Calculated properties

Q: What does r²SCAN+D3(BJ)-ATM give for RbCsGeBr<sub>4</sub> in I4mm?
A: The formation energy from the elements is -1.6 eV/atom.

Q: What does r²SCAN+D3(BJ) give for ScSbS<sub>2</sub>F<sub>2</sub> in Pmn2<sub>1</sub>?
A: The lowest Γ-point phonon frequency excluding acoustic modes (imaginary reported as negative) is 35.65 cm-1.

Q: What does r²SCAN+D3(BJ)-ATM give for ordered Zn<sub>0.5</sub>Cd<sub>0.5</sub>At<sub>2</sub> in P222<sub>1</sub> (remark: doubtful: it includes the strain energy of another functional's geometry)?
A: The formation energy from the elements is -0.8 eV/atom.

Q: What does MS0 give for Ga<sub>3</sub>Au<sub>2</sub>Y in P6/mmm?
A: The electronic density of states near the Fermi level (within about 0.2 eV) is 0.290 states/eV per atom.

Task: estimate the PBEsol result for zinc sulfide in P3m1 (+1% equibiaxial strain in (11-20)) (remark: without LO-TO splitting).
Answer: highest phonon wavenumber at q = 0 (without LO–TO splitting) 333 cm-1
Experimentally, unstrained ZnS (F-43m) has a highest zone-centre phonon of 277.5 cm⁻¹ (16 K, Raman scattering).

Q: What does MACE-MPA-0 (machine-learned potential) give for Ga<sub>2</sub>Mg<sub>3</sub>O<sub>6</sub> in R3m?
A: The single-crystal elastic constant C44 is 49.86 GPa, the VRH Poisson's ratio is 0.356, the v<sub>L</sub> (polycrystal) is 7.104 km s⁻¹, the polycrystalline shear wave velocity is 3.358 km s⁻¹ and the Debye characteristic temperature from elastic data is 498.2 K.

Task: estimate the LDA result for WRuRhPt in Pmmm.
Answer: calculated bandgap 0.0 eV

Q: What does vdW-DF-cx give for hcp K in P63/mmc?
A: The volume is 63 Å³/atom.
Measurements on K (Im-3m) find a volume of 72.23 Å³/atom (78 K, diffraction).

Task: estimate the r²SCAN result for KClF in I4/mmm.
Answer: calculated bandgap 3.2 eV

Q: What does PBEsol give for In2Al2P3Sb in Cm (on the lattice of In2Al2As3Sb) (remark: without LO-TO splitting)?
A: The highest phonon wavenumber at q = 0 (without LO–TO splitting) is 381 cm-1.

Q: What does PBEsol give for NiRuMo<sub>2</sub> in P4/mmm?
A: The lowest Γ-point phonon frequency excluding acoustic modes (imaginary reported as negative) is 144.2 cm-1, the phonon-limited in-plane resistivity ρ<sub>ab</sub> at 300 K is 13.29 μΩ·cm, the 300 K lattice-scattering resistivity along c is 12.11 μΩ·cm, the electron-phonon coupling constant λ is 0.558 and the mean free path of electrons at 300 K is 7.016 nm.

Q: What does PET-OMAD-S (machine-learned potential) give for Ga<sub>3</sub>Ir<sub>2</sub>Ti<sub>3</sub> in P-62m?
A: The single-crystal elastic constant C44 is 89.94 GPa, the VRH Poisson's ratio is 0.311, the v<sub>L</sub> (polycrystal) is 4.985 km s⁻¹, the polycrystalline shear wave velocity is 2.609 km s⁻¹ and the Debye characteristic temperature from elastic data is 349.1 K.